DFT results

DFT-PBEsol run on orthorhombic InNbO4 in No. 65 (remark: without LO-TO splitting) finished: highest optical phonon frequency at Γ = 774 cm⁻¹; vs experiment: InNbO4 (P2/c): highest zone-centre phonon 817 cm⁻¹ (powder, Raman spectroscopy)
DFT (r2SCAN) run on LaYPt2 in Amm2 (remark: without LO-TO splitting) finished: highest optical phonon frequency at Γ = 150 cm⁻¹
DFT-PBEsol run on tetragonal HgSc2Se4 in No. 111, lattice fixed to that of HgGa2Se4 (remark: without LO-TO splitting) finished: highest optical phonon frequency at Γ = 313 cm⁻¹
PET-OMat-S (machine-learned potential) run on tetragonal K3In2I5 in No. 139 (remark: without LO-TO splitting) finished: highest optical phonon frequency at Γ = 108 cm⁻¹
MACE-MPA-0 (machine-learned potential) run on monoclinic In3Ga2P4Sb in No. 8, sheared by +0.75% between the [100] and [010] axes (remark: without LO-TO splitting) finished: highest optical phonon frequency at Γ = 335 cm⁻¹
PET-OMat-S (machine-learned potential) run on rhombohedral Pd3Sn2S2 in No. 166 (remark: without LO-TO splitting) finished: highest optical phonon frequency at Γ = 331 cm⁻¹
DFT (r2SCAN) run on monoclinic Hf2ZrS6 in No. 8, +2% strain applied along the [100] axis (remark: without LO-TO splitting) finished: highest optical phonon frequency at Γ = 402 cm⁻¹
GAM run on CrSi2 in Fddd, +3% biaxial strain in the (001) plane, other dimensions held (remark: without LO-TO splitting) finished: highest optical phonon frequency at Γ = 546 cm⁻¹; vs experiment: unstrained CrSi2 (P6422): highest zone-centre phonon 456 cm⁻¹ (single crystal, 295 K, circularly polarised Raman)
DFT (r2SCAN) run on hexagonal Ru2Si in No. 189 (remark: without LO-TO splitting) finished: highest optical phonon frequency at Γ = 465 cm⁻¹
hybrid DFT (HSE06) run on trigonal Mg2YAs2 in No. 164 (remark: without LO-TO splitting) finished: highest optical phonon frequency at Γ = 287 cm⁻¹
rev-vdW-DF2 run on Cu3Au-type Mg3In (remark: without LO-TO splitting) finished: highest optical phonon frequency at Γ = 235 cm⁻¹
DFT (r2SCAN) run on monoclinic BiSbS3 in No. 11 (remark: without LO-TO splitting) finished: highest optical phonon frequency at Γ = 321 cm⁻¹
DFT-PBEsol run on orthorhombic HgSnBiP in No. 24 (remark: without LO-TO splitting) finished: highest optical phonon frequency at Γ = 291 cm⁻¹
DFT (r2SCAN) run on tetragonal NbAs in No. 109, ε_biax = +1% in the (110) plane (remark: without LO-TO splitting) finished: highest optical phonon frequency at Γ = 263 cm⁻¹; vs experiment: NbAs (I41md): highest zone-centre phonon 268 cm⁻¹ (at room temperature, by Raman spectroscopy, on a single crystal)
r2SCAN+rVV10 run on monoclinic W4SeTe7 in No. 8, +1.6% strain applied along the [001] axis (remark: without LO-TO splitting) finished: highest optical phonon frequency at Γ = 262 cm⁻¹
hybrid DFT (HSE06) run on monoclinic CsPdCl3 in No. 12 (remark: without LO-TO splitting) finished: highest optical phonon frequency at Γ = 346 cm⁻¹
MACE-MPA-0 (machine-learned potential) run on tetragonal MoMnFeAl in No. 99, ε_biax = +3.6% in the (100) plane (remark: without LO-TO splitting) finished: highest optical phonon frequency at Γ = 257 cm⁻¹
rVV10 run on trigonal Pt3S2Se4 in No. 164 (remark: without LO-TO splitting) finished: highest optical phonon frequency at Γ = 298 cm⁻¹
DFT-PBEsol run on hexagonal Ni2CuSn in No. 194 (remark: without LO-TO splitting) finished: highest optical phonon frequency at Γ = 261 cm⁻¹
HISS run on hexagonal RhAs in No. 194 (remark: without LO-TO splitting) finished: highest optical phonon frequency at Γ = 240 cm⁻¹
DFT-PBEsol run on rhombohedral CaTiO3 in No. 148 (remark: without LO-TO splitting) finished: highest optical phonon frequency at Γ = 692 cm⁻¹
DFT-PBEsol run on trigonal Cd3Zn3SeTe5 in No. 156, +2% strain applied along the [0001] axis (remark: without LO-TO splitting) finished: highest optical phonon frequency at Γ = 211 cm⁻¹
PET-OMAD-S (machine-learned potential) run on orthorhombic W2TaMo3 in No. 35 (remark: without LO-TO splitting) finished: highest optical phonon frequency at Γ = 243 cm⁻¹
rev-vdW-DF2 run on monoclinic AlSCl in No. 12 (remark: without LO-TO splitting) finished: highest optical phonon frequency at Γ = 556 cm⁻¹